First-principles data

At the HSEsol level, BaAs₂Te₂Se₆ (P1̄) shows a theoretical smallest direct gap of 1.442 eV.

According to hybrid DFT (HSE06), a (1 0 0) slab of RbSrCl₂Br (P4/mbm) (3.8 Å thick film) has a theoretical smallest direct gap of 5.126 eV.

According to HSE12, a (0 1 0) slab of InAl₄As₂Sb₃ (Cm) (4.3 Å thick film) has a theoretical smallest direct gap of 2.511 eV.

At the DFT-PBEsol level, powellite (calcium molybdate) shows a theoretical smallest direct gap of 3.354 eV. Experiment gives it a band gap of 4.76 eV (single crystal, optical absorption edge).

At the DFT-PBEsol level, a (1 0 0) slab of CsNa₂TaS₄ (I4̄2m) (14.4 Å thick film) shows a theoretical smallest direct gap of 2.317 eV.

According to HSEsol, a (1 1 0) slab of YScN₂ (I4₁/amd) (9.9 Å thick film) has a theoretical smallest direct gap of 1.807 eV.

At the TM level, SnGeO4 (I41md) shows a theoretical smallest direct gap of 1.561 eV.

At the hybrid DFT (HSE06) level, the (11-20) surface of InSn2Te3 (P-3m1) (8.8 Å film) shows a theoretical smallest direct gap of 0.827 eV.

According to rVV10, the (11-20) surface of SrBiO3 (R-3) (12.2 Å film) has a theoretical smallest direct gap of 1.584 eV.

At the hybrid DFT (HSE06) level, a (112̄0) slab of Na₂CdSTe (P3m1) (11.4 Å thick film) shows a theoretical smallest direct gap of 2.475 eV.

At the HSE03 level, a (101̄0) slab of RbAgF₂ (R3̄m) (3.5 Å thick film) shows a theoretical smallest direct gap of 3.816 eV.

According to hybrid DFT (HSE06), a (0 1 0) slab of Bi₃SeS₃ (P2₁/m) (7.7 Å thick film) has a theoretical smallest direct gap of 0.999 eV.

According to r2SCAN+rVV10, BiCoO3 (Pnma) has a theoretical smallest direct gap of 0.566 eV.

According to DFT (r2SCAN), a (0 1 0) slab of Sc₅AlN₆ (Cmmm) (13.2 Å thick film) has a theoretical smallest direct gap of 0.525 eV.

At the r2SCAN+rVV10 level, gallium tantalate (GaTaO₄) (C2/m) shows a theoretical smallest direct gap of 4.449 eV.

According to r2SCAN+D3(BJ), a nanosheet of TiSn₃S₂Se₆ (Cm) (1 ML) has a theoretical smallest direct gap of 0.962 eV.

According to HISS+SOC, a (0 1 0) slab of Y₂ScGaN₄ (C2/m) (6.5 Å thick film) has a theoretical smallest direct gap of 2.386 eV.

At the r2SCAN+D3(BJ) level, NbO₂I (Pnma) shows a theoretical smallest direct gap of 1.318 eV.

At the HSE03 level, a nanosheet of Hf₃TiS₄Se₄ (Cm) (1 ML) shows a theoretical smallest direct gap of 0.894 eV and a hole mass (harmonic mean over directions) of 0.194 m_e.

According to LAK, a (1 1 0) slab of In₂F₃ (C2/m) (8.2 Å thick film) has a theoretical smallest direct gap of 2.555 eV.

At the DFT-PBEsol level, the (010) surface of CdHg2Zn2Te5 (R3m) (8.9 Å film) shows a theoretical smallest direct gap of 1.151 eV.

According to hybrid DFT (HSE06), the (11-20) surface of ScAgTe2 (R3m) (8.4 Å film) has a theoretical smallest direct gap of 1.835 eV.

According to GW (G₀W₀@PBEsol), a sheet of Bi2STeI2 (Pm) (3 layers) has a theoretical smallest direct gap of 1.827 eV.

At the HISS level, a (1 0 0) slab of Zn₅S₂SeTe₂ (I4̄m2) (6.1 Å thick film) shows a theoretical smallest direct gap of 2.500 eV.